Calculated properties

formula	space group	method	average volume per atom [Å3/atom]	lab value
CaTe$_{2}$O$_{5}$	C2/c	MS1	17.0	CaTe2O5 (P21/c): volume = 16.87 Å³/atom (293 K, diffraction)
Zr4Cd	C2/m	GGA-PBEsol	21.9	-